Rb3BP2 (C2/c): calculated and measured properties

Volume: calculated: r2SCAN+rVV10 31.79 Å³/atom; HSEsol 31.44 Å³/atom; r²SCAN 32.65 Å³/atom | measured: 32.33 Å³/atom (diffraction)